Compound & Symmetry & Case & measured & Functional & Remark & Result \\
\hline
Si$_2$BP & R3m & (11-23) facet & - & r²SCAN & - & surface energy per unit area 0.96 J/m² \\
NaCaYCdF$_8$ & I-4m2 & (110) facet & - & r²SCAN & - & surface energy per unit area 0.62 J/m² \\
NaBC & P6$_3$/mmc & - & - & r2SCAN, harmonic & - & lowest zone-centre optical mode frequency calculated with r2SCAN (negative if imaginary) 162 1/cm; highest Γ-point phonon frequency without LO-TO splitting (r2SCAN) 1071 1/cm; minimum r2SCAN phonon frequency at cell-doubling zone-boundary points (negative if imaginary) 89 1/cm; wavenumber of the largest imaginary mode at the r²SCAN level (written as negative, 0 if absent) 0 1/cm; maximum phonon frequency (r2SCAN) 1161 1/cm; centre of gravity of the r²SCAN vibrational density of states 561 1/cm \\
RbBr$_4$ & P1 & - & - & r2SCAN+rVV10 & - & ΔE$_f$ -0.82 eV per atom \\
spinel Y$_2$MgS$_4$ & - & - & Y2MgS4 (phase not stated): band gap = 2.38 eV (monoclinic) & HSE06 & - & theoretical lowest direct bandgap 2.76 eV; theoretical energy gap including spin-orbit interaction 2.73 eV \\
Hf$_2$Ti$_3$Ge$_4$ & P2$_1$/c & - & - & the RPA on formation and cohesion (on r2SCAN's orbitals) & from hcp Ti & formation energy in the random phase approximation -0.76 eV per atom \\
Fe2Co3Ga & P-3m1 & (10-14) surface & - & r²SCAN & - & surface energy per unit area 2.41 J/m² \\
tellurium hexafluoride & R-3 & - & - & HSE06 & - & theoretical lowest direct bandgap 7.34 eV \\
Ru2MnAl & Fm-3m & (110) surface & - & r²SCAN & - & work function φ 4.60 eV \\
Ca$_2$Ir$_2$Si & C2/c & compare: elements & volume = 20.21 Å³/atom (diffraction) & RPBE & - & V$_{RPBE}$ 21.09 Å³ per atom; energy of formation E$_f$ at the RPBE level -0.700 eV per atom \\
Cu$_2$ZnSiTe$_4$ & I-4 & - & Cu2ZnSiTe4 (stannite, I-42m): band gap = 1.47 eV (300 K, direct) & HSE06 & - & theoretical lowest direct bandgap 1.48 eV \\
Mg$_4$Rh$_3$Au & I4/mmm & (101) facet & - & r²SCAN & - & work function φ 4.11 eV \\
SiSeS & P2$_1$/c & - & - & G₀W₀@r2SCAN (with r2SCAN's spin-orbit coupling added) & - & theoretical min. direct gap (G0W0, incl. SOC) 4.28 eV; theoretical energy difference between the lowest direct and fundamental quasiparticle gaps (G₀W₀ including spin–orbit coupling) 0.09 eV \\
Sr$_4$Al$_6$O$_{12}$S & I-43m & (111) facet & - & r²SCAN & may be polar & surface energy per unit area 1.39 J/m² \\
Heusler MgNi$_2$In & - & - & - & GGA-PBEsol & - & total magnetic moment per atom 0.00 Bohr magnetons per atom \\
Ba2CaB6O12 & R-3 & (01-15) surface & - & r²SCAN & - & surface energy per unit area 0.45 J/m² \\
CuAl$_3$P$_2$Se$_2$ & P-4m2 & - & - & derived from r2SCAN and from AFQMC on cohesion (with the RPA's size correction) & - & cohesive energy density (CED) by auxiliary-field QMC 0.1954 eV/Å³ \\
ErMn$_2$Ge$_2$ & I4/mmm & (112) facet & - & r²SCAN & - & surface energy per unit area 1.26 J/m² \\
YFe4Al8 & I4/mmm & (100) surface & - & r²SCAN & - & surface energy per unit area 1.64 J/m² \\
ordered Ga$_{0.5}$Al$_{0.5}$As$_{0.5}$P$_{0.5}$ & R3m & - & - & derived from AFQMC on cohesion (with the RPA's size correction) & - & correlation energy contribution to cohesion 1.65 eV per atom \\
Co$_3$Pt$_2$ & Fdd2 & - & - & r²SCAN & - & crystal density 14.51 g/cc; formation energy with respect to competing phases 99 meV atom⁻¹; cohesive energy (E$_{coh}$) 5.14 eV per atom; density of states at the Fermi energy 0.78 per eV per atom \\
SrV$_3$O$_7$ & Pmmn & - & - & r2SCAN+U & - & theoretical bandgap 2.18 eV \\
LiTiCoSi & F-43m & - & - & r²SCAN & - & theoretical lowest direct bandgap 1.90 eV \\
tellurium & P-3m1 & - & Te (P3221): volume = 33.77 Å³/atom (diffraction) & r²SCAN & - & mean atomic volume 34.9 Å³ per atom \\
calcium nitride fluoride & R-3m & (0001) facet & - & r²SCAN & - & surface energy per unit area 0.70 J/m² \\
FeRh$_6$B$_3$ & Cm & - & FeRh6B3 (alloy, P63mc): saturation moment per atom = 0.36 μB (magnetisation measurement) & r²SCAN & - & total magnetic moment per atom 0.49 Bohr magnetons per atom \\
Ti$_3$Mo$_3$B$_4$ & Amm2 & (131) facet & - & r²SCAN & - & surface energy per unit area 3.13 J/m² \\
CaPtGe & Pnma & (201) facet & - & r²SCAN & - & surface energy per unit area 1.02 J/m² \\
Zr$_8$N$_5$ & R-3m & - & - & r²SCAN & - & ΔE$_f$ -1.52 eV per atom \\
V$_3$SiN & Cmcm & - & - & r²SCAN & - & ΔE$_f$ -0.90 eV per atom \\
barium disulfide & C2/c & - & - & r2SCANh & - & ΔE$_f$ -1.71 eV per atom \\
Zn$_2$SiSe$_4$ & I-4 & - & - & r²SCAN & - & crystal density 4.83 g/cc; formation energy with respect to competing phases 25 meV atom⁻¹; cohesive energy (E$_{coh}$) 3.22 eV per atom \\